DFT results

Task: estimate the r²SCAN result for As substituting for Sb (site 2 of 3) in La2Pd3AuSb4 (C222) (1 in 12) (remark: doubtful: the k-mesh, or the interpolation on it, may be too coarse).
Answer: a-axis length 6.665 Å and b-axis lattice constant 6.704 Å

Task: estimate the r²SCAN result for scandium substituting for yttrium in NaYPO4F (C2/m, No. 12) (1 of 4 replaced).
Answer: a-axis length 8.835 Å, b-axis lattice constant 6.870 Å, unit cell dimension c 6.430 Å, avg. dopant–NN distance (8 neighbors) 2.245 Å and relative change in mean atomic volume -2.625 %

Task: estimate the GGA-PBEsol result for a sheet of Zr6S3Se8Cl (long dopant–dopant distance).
Answer: a-axis length 12.74 Å, b-axis lattice constant 22.13 Å, geometric thickness (center to center of the outermost atoms) 3.312 Å and minimum Cl–Cl separation 7.360 Å

Task: estimate the r²SCAN result for Bi substituting for Te in Pb4S2SeTe (P-1) (1 in 4).
Answer: a-axis length 4.352 Å, b-axis lattice constant 7.539 Å, unit cell dimension c 15.11 Å, avg. dopant–NN distance (6 neighbors) 3.180 Å and relative change in mean atomic volume -0.235 %

Q: What does r²SCAN give for selenium substituting for arsenic in Zn2Si2P3As (C2, No. 5) (1 of 4 replaced)?
A: The a-axis length is 11.84 Å, the b-axis lattice constant is 5.411 Å, the unit cell dimension c is 5.459 Å, the avg. dopant–NN distance (4 neighbors) is 2.502 Å and the relative change in mean atomic volume is 0.126 %.

Q: What does r²SCAN give for indium substituting for tin (next to 2 S and 4 Se) in ZrSn3S4Se4 (Cm, No. 8) (1 of 6 replaced)?
A: The a-axis length is 13.11 Å, the b-axis lattice constant is 7.408 Å, the unit cell dimension c is 7.701 Å, the avg. dopant–NN distance (6 neighbors) is 2.723 Å and the relative change in mean atomic volume is 0.131 %.

Q: What does HSE06 give for Na2CaPbCl6 (R3)?
A: The a-axis length is 7.123 Å and the unit cell dimension c is 19.13 Å.

Task: estimate the r²SCAN result for cubic CsCdCl3 (Pm-3m, No. 221).
Answer: a-axis length 5.260 Å, D_calc 4.013 g/cm³, average nearest-neighbor distance ⟨dNN⟩ 2.848 Å and mean separation ⟨d⟩ between chlorine and its 2 closest neighbors 2.630 Å
Experimentally, it has a = 5.2 Å (diffraction). Experimentally, CsCdCl3 (P63/mmc) has a density of 3.96 g/cm³ (single crystal, measured density).

Q: What does r²SCAN give for Sr substituting for Ca (7-fold site) in CaGe2 (P-3m1) (1 in 12)?
A: The a-axis length is 3.994 Å, the unit cell dimension c is 20.75 Å, the avg. dopant–NN distance (7 neighbors) is 3.151 Å and the relative change in mean atomic volume is 0.963 %.

Task: estimate the HSE06 result for yttrium substituting for lanthanum in La2ZrO5 (Cmcm, No. 63) (1 of 8 replaced).
Answer: a-axis length 4.195 Å, b-axis lattice constant 11.87 Å, unit cell dimension c 11.14 Å, avg. dopant–NN distance (6 neighbors) 2.309 Å and relative change in mean atomic volume -1.485 %

Task: estimate the r²SCAN result for chromium substituting for copper in stannite Cu2HgSnSe4 (1 of 8 replaced).
Answer: a-axis length 5.890 Å, unit cell dimension c 11.56 Å, avg. dopant–NN distance (4 neighbors) 2.534 Å and relative change in mean atomic volume 1.490 %

Task: estimate the GGA-PBEsol result for AgGa4Al3 (P-1, No. 2).
Answer: a-axis length 2.810 Å, b-axis lattice constant 4.844 Å and unit cell dimension c 10.23 Å

Task: estimate the r²SCAN result for IrAsTe (P21/c, No. 14).
Answer: a-axis length 6.435 Å, b-axis lattice constant 6.203 Å, unit cell dimension c 6.415 Å, D_calc 10.57 g/cm³, average nearest-neighbor distance ⟨dNN⟩ 2.526 Å and β (conventional cell) 104.3 °
Experiment gives IrAsTe (pyrite-type derivative) a density of 11.19 g/cm³ (298 K, X-ray density).

Task: estimate the r²SCAN result for arsenic substituting for selenium in Cd2ZnSeTe2 (Cm, No. 8) (1 of 6 replaced).
Answer: a-axis length 7.645 Å, b-axis lattice constant 13.26 Å, unit cell dimension c 7.225 Å, avg. dopant–NN distance (4 neighbors) 2.502 Å and relative change in mean atomic volume -0.248 %

Q: What does rVV10 give for Re substituting for Ge in GeAs2Te4 (R-3m) (1 in 4)?
A: The a-axis length is 4.213 Å, the unit cell dimension c is 39.70 Å, the avg. dopant–NN distance (6 neighbors) is 2.748 Å and the relative change in mean atomic volume is -0.525 %.

Q: What does r²SCAN give for ScRuC2 (P4/nmm)?
A: The a-axis length is 3.561 Å, the unit cell dimension c is 7.366 Å, the D_calc is 6.046 g/cm³, the average nearest-neighbor distance ⟨dNN⟩ is 1.776 Å and the mean separation ⟨d⟩ between ruthenium and its 4 closest neighbors is 2.143 Å.

Q: What does r²SCAN give for In substituting for Hg in HgGeF6 (R-3) (1 in 4)?
A: The a-axis length is 5.125 Å, the unit cell dimension c is 14.28 Å and the avg. dopant–NN distance (6 neighbors) is 2.110 Å.

Q: What does r²SCAN give for fluorine substituting for oxygen (2-fold site) in TiO2 (I4/m, No. 87) (1 of 24 replaced)?
A: The a-axis length is 8.670 Å, the unit cell dimension c is 3.795 Å, the avg. dopant–NN distance (2 neighbors) is 1.966 Å and the relative change in mean atomic volume is 0.220 %.

Q: What does r²SCAN give for lead substituting for gallium in LaYPd5Ga2 (P4/mmm, No. 123) (1 of 8 replaced)?
A: The a-axis length is 4.295 Å, the unit cell dimension c is 9.215 Å, the avg. dopant–NN distance (5 neighbors) is 2.690 Å and the relative change in mean atomic volume is 1.977 %.

Task: estimate the HSE06 result for CaSnS2 (P4/nmm, No. 129).
Answer: a-axis length 4.074 Å, unit cell dimension c 11.62 Å, D_calc 3.836 g/cm³, average nearest-neighbor distance ⟨dNN⟩ 2.817 Å and minimum interatomic distance 2.786 Å

Task: estimate the r²SCAN result for RaGaAs (P3m1, No. 156).
Answer: a-axis length 4.403 Å and unit cell dimension c 5.462 Å

Task: estimate the r²SCAN result for As substituting for Si in Mg3Y3PtSi2 (P31m) (1 in 12).
Answer: a-axis length 7.244 Å, unit cell dimension c 4.233 Å, avg. dopant–NN distance (9 neighbors) 2.992 Å and relative change in mean atomic volume 0.019 %

Q: What does GGA-PBEsol give for copper substituting for zinc in Ni2AuZn (P4/mmm, No. 123) (1 of 8 replaced)?
A: The a-axis length is 3.741 Å, the unit cell dimension c is 3.601 Å, the avg. dopant–NN distance (12 neighbors) is 2.601 Å and the relative change in mean atomic volume is -0.345 %.

Q: What does GGA-PBEsol give for Li2TeO4 (P4122, No. 91)?
A: The a-axis length is 6.053 Å, the unit cell dimension c is 8.335 Å, the D_calc is 4.470 g/cm³, the average nearest-neighbor distance ⟨dNN⟩ is 1.920 Å and the mean separation ⟨d⟩ between tellurium and its 6 closest neighbors is 1.963 Å.
When it is measured, a = 6.045, c = 8.29 Å (diffraction) and the density is 4.48 g/cm³ (tetragonal, distorted inverse spinel, measured density).